crystal & space group & system & functional & coherence (tunnelling) conductivity normalised to total κ$_{L}$ at 300 K (BTE, MLIP force constants) [%] & relative weight of the four-phonon channel in the scattering of phonons that carry heat, from MLIP-based Boltzmann transport at 300 K [%] & phonon MFP at 50% of cumulative κ$_{L}$ at 300 K from the Boltzmann transport equation with an MLIP [nm] & BTE-calculated a-axis lattice thermal conductivity κ$_{L}$ at T = 300 K using a machine learning potential (MLP) [W m-1 K-1] & phononic thermal conductivity κ$_{ph}$ parallel to the crystallographic b axis at 300 K from the BTE with a machine learning potential (MLP) [W m-1 K-1] & phonon thermal conductivity along the c axis at 300 K from the BTE with an ML potential [W m-1 K-1] & measured \\
\hline
ZnAl$_{2}$O$_{4}$ & Fd$\bar{3}$m & temperature: 300 & Boltzmann equation in PET-MAD, on a structure that the potential relaxed and DFT didn't & 3.45 & 2.7 & 80.8 & 25.79 & 25.79 & 25.79 & thermal conductivity = 27.3 W/(m K) (ceramic, 97.0% dense, xenon flash) \\
YOF & Fm-3m & temperature: 300 & Boltzmann equation in PET-MAD, on a structure that the potential relaxed and DFT didn't & 15.71 & 4.5 & 20.3 & 5.31 & 5.31 & 5.31 & - \\
MgSe & Fm$\bar{3}$m & temperature: 300 & Boltzmann equation in PET-MAD, on a structure that the potential relaxed and DFT didn't & 1.07 & 16.6 & 75.6 & 10.34 & 10.34 & 10.34 & - \\
Na4TeO5 & P21/c & temperature: 300 & Boltzmann equation in PET-MAD, on a structure that the potential relaxed and DFT didn't & 12.68 & 5.8 & 25.7 & 3.13 & 3.98 & 3.54 & - \\
YbBe$_{2}$P$_{2}$ & P$\bar{3}$m1 & temperature: 300, grain: 50 & Boltzmann equation in PET-OMat, on a structure that the potential relaxed and DFT didn't & 0.60 & 17.8 & 362.4 & 36.20 & 36.20 & 17.28 & - \\
luzonite-type InGa$_{3}$N$_{4}$ & - & temperature: 300 & Boltzmann equation in PET-MAD, on a structure that the potential relaxed and DFT didn't & 1.00 & 5.0 & 231.2 & 93.00 & 93.00 & 93.00 & In0.25Ga0.75N (alloy, P63mc): thermal conductivity = 2.8 W/(m K) (film, 608 nm, 295 K, time-domain thermoreflectance) \\
CaTaNbO$_{4}$ & Pma2 & temperature: 300 & Boltzmann equation in PET-MAD, on a structure that the potential relaxed and DFT didn't & 1.42 & 3.3 & 85.9 & 27.82 & 8.41 & 29.63 & - \\
Pt$_{2}$GeP$_{2}$S & P2$_{1}$ & temperature: 300 & Boltzmann equation in PET-MAD, on a structure that the potential relaxed and DFT didn't & 0.18 & 4.6 & 168.7 & 30.23 & 31.49 & 29.91 & - \\
Ag2MgSiTe4 & I-42m, #121 & temperature: 300 & Boltzmann equation in PET-MAD, on a structure that the potential relaxed and DFT didn't & 4.63 & 23.3 & 52.5 & 1.93 & 1.93 & 1.57 & - \\
Cd$_{6}$TeO$_{6}$F$_{6}$ & R$\bar{3}$ & temperature: 300 & Boltzmann equation in PET-MAD, on a structure that the potential relaxed and DFT didn't & 19.00 & 10.0 & 36.3 & 2.71 & 2.71 & 2.18 & - \\
Ba$_{3}$GeTe$_{5}$ & Pnma & temperature: 300 & Boltzmann equation in PET-MAD, on a structure that the potential relaxed and DFT didn't & 59.47 & 15.5 & 3.2 & 0.24 & 0.25 & 0.27 & - \\
SrMgPt$_{2}$O$_{6}$ & P$\bar{3}$1m & temperature: 300 & Boltzmann equation in PET-MAD, on a structure that the potential relaxed and DFT didn't & 2.70 & 7.2 & 25.1 & 12.25 & 12.25 & 3.24 & - \\
SrTeO$_{3}$ & C2/m & temperature: 300 & Boltzmann equation in PET-MAD, on a structure that the potential relaxed and DFT didn't & 36.57 & 12.0 & 25.7 & 1.16 & 0.88 & 0.77 & - \\
Th$_{2}$CN$_{4}$ & P$\bar{3}$m1 & temperature: 300 & Boltzmann equation in PET-MAD, on a structure that the potential relaxed and DFT didn't & 4.18 & 8.3 & 25.7 & 7.44 & 7.44 & 4.28 & - \\
Ag3La6ZnIn3Se16 & R3c & temperature: 300 & Boltzmann equation in PET-MAD, on a structure that the potential relaxed and DFT didn't & 61.12 & 14.2 & 13.0 & 0.41 & 0.41 & 0.44 & - \\
Cs3TlCu4Ge4Se12 & P4cc & temperature: 300 & Boltzmann equation in PET-MAD, on a structure that the potential relaxed and DFT didn't & 60.01 & 15.3 & 1.7 & 0.19 & 0.19 & 0.58 & - \\
KHf2Ni2BiSb2 & P3m1 & temperature: 300 & Boltzmann equation in PET-MAD, on a structure that the potential relaxed and DFT didn't & 2.00 & 6.0 & 27.9 & 4.74 & 4.74 & 0.81 & - \\
NaBaBi & Pnma & temperature: 300 & Boltzmann equation in PET-MAD, on a structure that the potential relaxed and DFT didn't & 5.86 & 16.0 & 15.0 & 1.39 & 1.41 & 0.99 & - \\
AlGe$_{2}$P & R3m & temperature: 300, grain: 20 & Boltzmann equation in PET-MAD, on a structure that the potential relaxed and DFT didn't & 0.28 & 8.9 & 155.7 & 46.77 & 46.77 & 34.91 & - \\
BiMnO$_{3}$ & C2/c & temperature: 300 & Boltzmann equation in PET-OMat, on a structure that the potential relaxed and DFT didn't & 33.99 & 16.8 & 10.8 & 1.93 & 1.46 & 1.39 & - \\
YNiSb & P63mc & temperature: 300 & Boltzmann equation in PET-MAD, on a structure that the potential relaxed and DFT didn't & 9.46 & 8.0 & 14.7 & 3.52 & 3.52 & 3.48 & YNiSb (F-43m): thermal conductivity = 2.3 W/(m K) (300 K, lattice part) \\
AgCuCdGeTe4 & I-4 & temperature: 300 & Boltzmann equation in PET-MAD, on a structure that the potential relaxed and DFT didn't & 3.61 & 18.0 & 81.4 & 2.57 & 2.57 & 2.18 & - \\
CuPtO$_{2}$ & Pmna & temperature: 300, grain: 50 & Boltzmann equation in PET-OMat, on a structure that the potential relaxed and DFT didn't & 0.59 & 14.6 & 103.8 & 32.95 & 18.32 & 26.15 & - \\
Zn2InPSe2 & P3m1, #156 & temperature: 300 & Boltzmann equation in PET-MAD, on a structure that the potential relaxed and DFT didn't & 0.53 & 15.2 & 151.9 & 15.91 & 15.91 & 13.59 & - \\
CuPd$_{3}$O$_{4}$ & Pnnm & temperature: 300 & Boltzmann equation in PET-MAD, on a structure that the potential relaxed and DFT didn't & 0.87 & 7.2 & 109.1 & 32.58 & 34.43 & 38.92 & - \\
RbSbAs & C2/m & temperature: 300 & Boltzmann equation in PET-MAD, on a structure that the potential relaxed and DFT didn't & 6.00 & 19.0 & 8.5 & 0.63 & 1.99 & 0.68 & - \\
SrHf(BO$_{3}$)$_{2}$ & R$\bar{3}$ & temperature: 300 & Boltzmann equation in PET-MAD, on a structure that the potential relaxed and DFT didn't & 6.83 & 10.3 & 15.8 & 4.09 & 4.09 & 3.55 & - \\
Rb$_{2}$KInBi$_{2}$ & Ibam & temperature: 300 & Boltzmann equation in PET-MAD, on a structure that the potential relaxed and DFT didn't & 12.00 & 13.0 & 14.4 & 0.47 & 0.36 & 0.75 & - \\
YRhTeO6 & P312 & temperature: 300 & Boltzmann equation in PET-MAD, on a structure that the potential relaxed and DFT didn't & 1.13 & 3.1 & 48.7 & 14.95 & 14.95 & 9.77 & - \\
ZnHfN$_{2}$ & P$\bar{4}$m2 & temperature: 300 & Boltzmann equation in PET-MAD, on a structure that the potential relaxed and DFT didn't & 0.15 & 6.3 & 93.6 & 48.67 & 48.67 & 29.09 & - \\
BeGaAlSe4 & I-4 & temperature: 300 & Boltzmann equation in PET-MAD, on a structure that the potential relaxed and DFT didn't & 0.31 & 4.5 & 128.5 & 13.77 & 13.77 & 14.54 & - \\
CdGeAs$_{2}$ & I$\bar{4}$2d & temperature: 300, grain: 50 & Boltzmann equation in PET-MAD, on a structure that the potential relaxed and DFT didn't & 1.53 & 11.3 & 257.3 & 8.21 & 8.21 & 8.40 & thermal conductivity = 4.18 W/(m K) (single crystal, in the basal plane), thermal conductivity = 4.8 W/(m K) \\